DFT results

Calculations on intermetallic LaRhIn5 (P4/mmm, no. 123) with r2SCAN yield a cell length a of 4.706 angstrom and a lattice parameter c of 7.640 angstrom. In experiments on it, a = 4.673, c = 7.59 Å (single crystal, single-crystal X-ray diffraction).